First-principles data

S (No. 51) by PBEsol => K0 31 GPa; vs measured: S (Fddd): bulk modulus 7.8 GPa (298 K)
Sc2InAlO6 (No. 146) by MACE-MPA-0 (machine-learned potential) => K0 173 GPa
Sn3S5Se (No. 8) by PET-OMat-S+D3(BJ) (machine-learned potential) => K0 35 GPa
Cs2FCl (No. 166) by vdW-DF-cx => K0 21 GPa
TiO2 (No. 62) by PET-OMAD-S (machine-learned potential) => K0 34 GPa; vs measured: TiO2 (tetragonal): bulk modulus 206 GPa (polycrystal, 293 K)
L12 FePt3 (No. 221) by PET-OMat-S (machine-learned potential) (remark: not the ground state) => K0 205 GPa
In2GaAlSe6 (P-6m2) by PBEsol => K0 65 GPa
Be2Zn3SeTe4 (Imm2) by PET-MAD-S 1.6 (machine-learned potential) => K0 53 GPa
Cs2SnBr6 (No. 225) by LDA => K0 19 GPa; vs measured: bulk modulus 11 GPa (powder, synchrotron X-ray diffraction to 20 GPa)
SrZrO2Se (No. 123) by MACE-MPA-0 (machine-learned potential) => K0 99 GPa
4H-Ag (No. 194), P63/mmc starting geometry by SCC-DFTB (tight binding) => K0 106 GPa; vs measured: Ag (Fm-3m): bulk modulus 101.2 GPa (single crystal, from literature single-crystal elastic constants)
AuAlZr2O6 (No. 25) by SevenNet-0 (machine-learned potential) => K0 94 GPa
CuZnS2 (No. 26) by PET-OMAD-S (machine-learned potential) => K0 81 GPa
Ga4Sb2AsP (No. 111) by PET-MAD-S 1.6 (machine-learned potential) => K0 58 GPa
L1₂-ordered AgPt3 by EAM (force field) => K0 258 GPa
YGaO3 (No. 156) by PBE => K0 70 GPa
CSi2 (No. 74) by PBEsol => K0 155 GPa
Pd4Ga3Si (No. 146) by PET-MAD-S 1.6 (machine-learned potential) => K0 139 GPa
NaLaPI (No. 123), at the lattice parameters of NaLaAsI by PET-OMat-S (machine-learned potential) => K0 34 GPa
zinc-blende GaN (F-43m) by PBE => K0 172 GPa; vs measured: GaN (wurtzite, P63mc): bulk modulus 187 GPa (high-pressure X-ray diffraction)
In4AsP3 (No. 9) by PET-OMAD-S (machine-learned potential) => K0 61 GPa
Ir2Pd2Si3Ge (No. 6) by PET-OMat-S (machine-learned potential) => K0 175 GPa
Nb3Cr3Ga2 (No. 25) by PET-OMat-S (machine-learned potential) => K0 160 GPa
Sn3Si7 (No. 119) by PET-OMAD-S (machine-learned potential) => K0 69 GPa